AlIn7As2Sb6 [#6] | PET-MAD-S 1.6 (machine-learned potential) | Debye temperature from elastic constants: 212.2 K
Hf4B2GeZn [#187], keeping the Hf4C2GeZn lattice | HISS | electronic density of states near the Fermi level (within about 0.2 eV): 0.346 states/eV per atom
Ni5Au3 [Cmmm] | r2SCAN | atomic volume: 13.2 A^3/atom
C24H22N2O4 [P-1], at 1.5 GPa | LDA | effective mass of electrons: 1.50 mₑ
VTi2Pt2S10 [P-3m1] | r2SCAN+D3(BJ) | volumetric mass density: 5.032 g/cm3 | mean nearest-neighbour distance: 2.397 Å | lattice parameter a: 3.444 Å | lattice constant c: 27.54 Å | average nearest-neighbor distance at the 6-coordinate Ti site: 2.426 Å
Sn3C6Si5 [#160] | PET-MAD-S 1.6 (machine-learned potential) | atomic volume: 14.7 A^3/atom
C4H5N3O2 [#1] | r2SCAN+D3(BJ) (remark: doubtful) | lattice parameter a: 3.916 Å | shortest center-to-vertex distance in the N coordination polyhedron: 1.230 Å; vs experiment: a = 3.898, b = 5.723, c = 6.267 Å (single crystal, 104.8 K, single-crystal X-ray diffraction, on the paper's own axes)
Ni3Pb4 [R-3m] | r2SCAN | volumetric mass density: 11.59 g/cm3 | mean nearest-neighbour distance: 2.627 Å | lattice parameter a: 4.240 Å | lattice constant c: 27.74 Å | d_avg (Pb site to first-shell neighbours): 2.863 Å
Au2Ni7 [#189] | MACE-MPA-0 (machine-learned potential) | Hill shear modulus: 30.37 GPa | E_Hill: 85.52 GPa | elastic stiffness c11: 197.6 GPa | elastic stiffness c12: 159.9 GPa | elastic stiffness c13: 94.65 GPa | elastic stiffness c33: 300.9 GPa
thiourea (CH4N2S) phase VI [#62] | r2SCAN+D3(BJ) | lattice parameter a: 7.170 Å | lattice parameter b: 24.93 Å | lattice constant c: 5.576 Å | volumetric mass density: 1.522 g/cm3 | mean nearest-neighbour distance: 1.141 Å | shortest center-to-vertex distance in the N coordination polyhedron: 1.011 Å
Zr2SrBaO6 [#44], -1% strain applied along the [100] axis | rSCAN (remark: doubtful) | hole effective mass mh* harmonically averaged over directions: 2.374 mₑ
Ir3Ge [#221] | r2SCAN | theoretical band gap Eg: 0.00 eV
Cd2Hg2SSe3 [P3m1] | PET-OMAD-S (machine-learned potential) | Hill shear modulus: 14.05 GPa | E_Hill: 38.69 GPa | elastic stiffness c11: 71.34 GPa | elastic stiffness c12: 45.26 GPa | elastic stiffness c13: 38.65 GPa | elastic stiffness c33: 82.21 GPa
C11H7N [#4], +2.25% (001) biaxial strain, out-of-plane dimension fixed | HSE06+D3(BJ) | effective mass of electrons: 3.19 mₑ
In2KCsO2 [#8] | r2SCAN | theoretical Eg^dir: 1.637 eV
IrRuO3 [Pm-3m] | rev-vdW-DF2 | theoretical band gap Eg: 0.00 eV